Calculated properties

1. CoCdTeO6 (P-31c): DFT-HSE06 calculated least direct gap 2.75 eV, calculated band gap with spin-orbit coupling 2.70 eV
2. PbCu2O2 (C2/c), on the r2SCAN structure: G0W0 from r2SCAN calculated least direct gap 1.63 eV [experimental value: band gap = 1.7 eV (powder, optical measurement)]
3. Ag5CsTe3 (P42/mnm), structure relaxed with r2SCAN+rVV10: G0W0 from r2SCAN calculated least direct gap 0.56 eV
4. Cu4P3Se4 (P-1): GW (G0W0 from r2SCAN) calculated least direct gap 1.86 eV, calculated band gap with spin-orbit coupling 1.62 eV, calculated least direct gap with spin-orbit coupling 1.86 eV
5. In2CuAsTe2 (I-4m2): GW (G0W0 from HSE06) calculated least direct gap 0.78 eV
6. PuNCl (R-3m): r2SCAN+rVV10 calculated least direct gap 0.63 eV
7. VCu3SeS3 (R3m): GW (G0W0 from r2SCAN) calculated least direct gap 2.19 eV, calculated band gap with spin-orbit coupling 1.83 eV, calculated least direct gap with spin-orbit coupling 2.19 eV
8. La4Ti3O12 (R-3): GW (G0W0 from r2SCAN) calculated least direct gap 4.68 eV, calculated band gap with spin-orbit coupling 4.66 eV, calculated least direct gap with spin-orbit coupling 4.66 eV [experimental value: optical gap = 3.9 eV (at an unstated temperature, from a diffuse-reflectance Tauc plot, on a powder), band gap = 3.9 eV (powder, diffuse reflectance)]
9. CuSrSeF (P4/nmm): GW (G0W0 from r2SCAN) calculated least direct gap 2.84 eV, calculated band gap with spin-orbit coupling 2.80 eV, calculated least direct gap with spin-orbit coupling 2.80 eV [experimental value: CuSrSeF (P4/nmm): optical gap = 2.8 eV (at an unstated temperature, by optical transmission, on a film), band gap = 2.8 eV (film, UV-vis-NIR optical transmission)]
10. AgBaP (P63/mmc): GW (G0W0 from r2SCAN) calculated least direct gap 1.21 eV, calculated band gap with spin-orbit coupling 0.88 eV, calculated least direct gap with spin-orbit coupling 1.20 eV
11. PtSe2 (platinum diselenide) (R-3m): GW (G0W0 from r2SCAN) calculated least direct gap 1.29 eV, quasiparticle weight at valence top 0.75, quasiparticle weight at conduction bottom 0.76, calculated band gap with spin-orbit coupling 0.79 eV, calculated least direct gap with spin-orbit coupling 1.25 eV [experimental value: PtSe2 (1T, P-3m1): band gap = 0.62 eV (film, bilayer, scanning tunneling spectroscopy)]
12. CrSiAsO (Pmc21): DFT-HSE06 calculated least direct gap 0.75 eV
13. Ba2V4Te3O18 (C2/c), on the r2SCAN structure: G0W0 from HSE06 calculated least direct gap 5.08 eV
14. alpha-vanadium(V) oxide (Pmmn), structure relaxed with r2SCAN+rVV10: G0W0 from r2SCAN calculated least direct gap 3.45 eV [experimental value: smallest direct gap = 2.3 eV (powder, diffuse reflectance)]
15. FeCoLi2O4 (Imma): DFT-HSE06 calculated least direct gap 2.91 eV
16. Cs8Br4Cl3 (C2/m): DFT-HSE06 calculated least direct gap 0.83 eV
17. zircon-type yttrium orthovanadate, structure relaxed at the r²SCAN level: G0W0 from r2SCAN calculated least direct gap 4.97 eV [experimental value: band gap = 3.8 eV]
18. CaNiO3 (P63mc): GW (G0W0 from r2SCAN) calculated least direct gap 3.00 eV
19. AgNbO7Se2 (Cmcm): GW (G0W0 from r2SCAN) calculated least direct gap 3.69 eV, calculated band gap with spin-orbit coupling 3.65 eV, calculated least direct gap with spin-orbit coupling 3.65 eV [experimental value: band gap = 3.12 eV (powder, 295 K, diffuse reflectance)]
20. K6Br5 (C2/m): r2SCAN+rVV10 calculated least direct gap 0.85 eV
21. elpasolite cesium silver bismuth chloride, structure relaxed with r2SCAN+rVV10: G0W0 from PBE calculated least direct gap 4.43 eV
22. γ-copper(I) bromide, structure relaxed at the r²SCAN level: G0W0 from PBE calculated least direct gap 2.27 eV [experimental value: band gap = 3.07 eV (1.6 K)]
23. Cu2RbCs2Br6 (P-1): r2SCAN+U+rVV10 calculated least direct gap 0.38 eV
24. CuY3GeS7 (P63): GW (G0W0 from r2SCAN) calculated least direct gap 3.14 eV, calculated band gap with spin-orbit coupling 3.13 eV, calculated least direct gap with spin-orbit coupling 3.13 eV [experimental value: band gap = 2.12 eV (hexagonal, approximate)]